Calculated properties

formula; space group; system; theory; result; experiment
CN4Si2; Aea2; -; r2SCAN meta-GGA; total magnetic moment per atom 0.0 Bohr magnetons per atom; -
ScAs; P63/mmc; -; HSEsol; atomic volume 25 Å^3/atom; ScAs (Fm-3m): volume 20.39 Å³/atom (diffraction)
Ga2InN3; Cmc21; -; G0W0 from r2SCAN; calculated direct–fundamental quasiparticle gap difference (G₀W₀, electron–hole interaction neglected) 0.00 eV; -
Cd2SeS; I-42d; temperature: 300; r2SCAN meta-GGA; lattice contribution to the c-axis thermal conductivity at room temperature from Boltzmann transport theory at the r2SCAN level 8.03 W/(m·K); -
LiAlGe; P4/nmm; -; r2SCAN meta-GGA; total magnetic moment per atom 0.0 Bohr magnetons per atom; -
As3GaGeHgSi4; P1; -; G0W0 with spin-orbit coupling; calculated E_g 1.3 eV; -
SiS2; I-43m; -; HSE06 hybrid DFT; calculated E_g 4.5 eV; -
Ti3Se4; P63/m; -; r2SCAN+D4; "light transmittance τ_v of a layer of thickness 10 nm under daylight illumination 45 %; spectral bandwidth of optical hyperbolicity 0.00 eV; chroma C* 16; color coordinate L* 67; a* -4; b* 15"; -